How well do first-principles methods describe RbC4N5 (P21/c)?

Volume
- calculated, r2SCAN meta-GGA: 17.28 Å³/atom
- lab: 16.81 Å³/atom (100 K, diffraction)